DFT results

Compound; Symmetry; Case; Theory; Remark; Result; measured
CuAlAsBr; I2_12_12_1, No. 24; with -1.6% equibiaxial strain parallel to (001) in the ordered crystal's frame; DFT-PBE; -; "lattice parameter a 5.813 angstrom; b 6.010 angstrom; unit-cell edge length c 11.59 angstrom"; -
Ca2NF; R-3m; (11-20) surface, 3.5 Å film; PBE+D3; -; valence band maximum below the vacuum level 2.56 eV; -
AgInPt3O8; R3m; neutral O vacancy (site 4 of 4), 26-atom cell, from the pure elements; DFT-PBEsol; -; formation enthalpy 1.98 eV; -
Ti3CN2; Immm, No. 71; neutral C monovacancy, 30-atom supercell, referenced to the pure elements; WC; doubtful: it includes the strain energy of another functional's geometry; formation enthalpy 1.01 eV; -
Au; -; (111) film, about 12 Å thick; PW91; -; density of states N(E) averaged over approximately EF ± 0.2 eV 0.293 states/eV per atom; -
InGa2Se3; Cm, No. 8; freestanding sheet, 2-layer stack; HSE06@PBE; -; theoretical band gap Eg 1.96 eV; -
Ca3PbF8; Pm-3m, No. 221; neutral O at an interstitial site, periodic cell with 24 atoms; DFT-PBE; -; maximum host-atom displacement Δr_max 0.605 angstrom; -
BiTeCl; P63mc; sheet, 3 layers; PBE+D3; -; theoretical band gap Eg 0.29 eV; BiTeCl (P63mc): band gap = 0.77 eV (an absorption edge that doping may raise slightly, at 5 K, by infrared transmission, on thin flakes)
Pb4SnSe4Te; Cm, No. 8; neutral antisite Te on the Se sublattice (site 3 of 4), periodic cell with 30 atoms; DFT-PBEsol; -; "average outward breathing displacement of the defect's nearest neighbours 0.101 angstrom; maximum host-atom displacement Δr_max 0.104 angstrom"; -
ThAu; Cmcm, No. 63; Hf dopant on a Th site, on 1 of 12 sublattice sites; DFT-r2SCAN; -; "lattice parameter a 3.842 angstrom; b 11.63 angstrom; unit-cell edge length c 4.572 angstrom; mean dopant-site bond length (CN = 7) 2.927 angstrom; relative variation of the volume per atom -2.011 %"; -
BAs (boron monoarsenide); P3m1, No. 156; freestanding sheet, 4-layer stack; rev-vdW-DF2; doubtful; hole eff. mass (directional harmonic avg.) 0.600 m_0; -
HfO2; -; (001) film, about 8 Å thick, with Si for the outermost Hf; HSE06@PBE; -; conduction band minimum below the vacuum level 3.26 eV; -
ZrGe3Si2N8; Imm2, No. 44; Ga dopant on a Ge site (6-fold site), on 1 of 6 sublattice sites; DFT-PBE; doubtful: the moment doesn't fit the electron count, so bands are partly filled on this k-mesh; "theoretical largest gap near EF 1.644 eV; theoretical HOMO-LUMO gap 0.000 eV"; -
In2Ga2N3As; Cm, No. 8; -; PET-OMAD-S (machine-learned potential); -; bulk modulus B 103 GPa; -
MgF2; P3121; O substituting for F, 5.56% O; HSE06@PBE; doubtful; theoretical largest gap near EF 3.874 eV; undoped MgF2 (P42/mnm): optical gap = 11.8 eV (single crystal)
B2PN; -; freestanding sheet; r2SCANh; -; conduction band minimum below the vacuum level 2.71 eV; -
Mg4TiSiO8; P3m1; -; HSEsol; -; "theoretical largest gap near EF 6.216 eV; theoretical HOMO-LUMO gap 6.216 eV"; -
O3-type NaCrS2; R-3m; -; PBE+U; -; maximum local spin moment 3.215 μB; ordered moment = 2.48 μB (for Cr, powder neutron diffraction)
In5P3Sb2(100) surface; I-4m2, No. 119; thickness t = 4.3 Å; DFT-PBEsol; -; theoretical band gap Eg 0.99 eV; -
In2GaTe2Se(11-20) surface; P3m1, No. 156; thickness t = 8.4 Å; DFT-PBEsol; -; density of states N(E) averaged over approximately EF ± 0.2 eV 0.236 states/eV per atom; -
K2SbNbO6; Pm; neutral O vacancy (site 3 of 5), 30-atom cell, from the pure elements; DFT-PBEsol; -; formation enthalpy 4.48 eV; -
Cd4Te3Se; P-43m, No. 215; neutral Cd monovacancy, periodic cell with 32 atoms; DFT-PBEsol; -; "average outward breathing displacement of the defect's nearest neighbours -0.281 angstrom; maximum host-atom displacement Δr_max 0.333 angstrom"; -
Al3P2As(11-20) surface; P3m1, No. 156; thickness t = 9.8 Å; DFT-HSE06; -; theoretical direct gap Eg,dir 1.716 eV; -
AgAlO2 (silver aluminium oxide); P6_3/mmc, No. 194; (11-20) surface, thickness t = 5.8 Å; DFT-PBEsol; -; surface energy σ 1.27 J m⁻²; -